ScRhSi2 (Pnma): calculated and measured properties

Density. Calculations give 5.53 g/cm³ with GGA-PBE, 5.61 g/cm³ with r2SCAN meta-GGA and 5.64 g/cm³ with r2SCAN+rVV10. Experiment gives 5.62 g/cm³ (ordered YZn3 type, from lattice constants, X-ray diffraction).

Volume. Calculations give 15.11 Å³/atom with r2SCAN meta-GGA, 15.31 Å³/atom with GGA-PBE and 15.01 Å³/atom with r2SCAN+rVV10. Experiment gives 15.06 Å³/atom (diffraction).